Within an estimate of Ce³⁺'s light (PBEsol ΔSCF and a learned potential's force constants), GdTl3I6 (P21/c) is found to have an estimated Stokes shift of Ce³⁺ of 0.16 eV and an estimated width of each of Ce³⁺'s two emission bands at 300 K of 151 meV.
HgLa3 (P63/mmc) was studied in GGA-PBEsol, where its shear modulus equals 12 GPa and its Young's modulus equals 34 GPa.
Within r2SCAN meta-GGA, a (101) slab of double perovskite WMgLaNaO6 (C2/m) is found to have a surface energy of 1.07 J/m2.
A (110) slab of SnNb (P213) was studied in r2SCAN meta-GGA, where its work function equals 4.24 eV.
Within r2SCAN meta-GGA, Sn3AgTi5 (P63/mcm) (remark: the magnetic order is undecided) is found to have a net moment of 0.24 μB/atom.
IrNb2B2 (Pnnm) was studied in r2SCAN meta-GGA, where its calculated band gap equals 0.00 eV.
SnSrLi2O4 (I-42m) was studied in HSE06 hybrid DFT, where its calculated band gap equals 4.52 eV.
Within r2SCAN meta-GGA, RuCuO4 (Cmmm) is found to have a shear modulus of 87 GPa and a Young's modulus of 229 GPa.
Y4TeS2 (R-3m) was studied in r2SCAN+rVV10, where its density equals 5.11 g/cm³, its energy above competing phases equals 39 meV/atom, its cohesive energy equals 5.47 eV/atom and its states at Fermi level equals 0.33 per eV per atom.
Ru3Mo (P63/mmc) was studied in r2SCAN meta-GGA, where its net moment equals 0.00 μB/atom.
Within r2SCAN meta-GGA, the point defect O_{i} in RuZnO4 (P2/c) is found to have a binding energy of one added O atom of -1.91 eV, a volume that one added O atom takes up of 9.2 Å³ and a change of the cell's net moment with one O atom added of 0.01 μB.
Within r2SCANh, ordered CdSn0.5Ge0.375Si0.125P2 (I-4) is found to have a calculated band gap of 1.66 eV.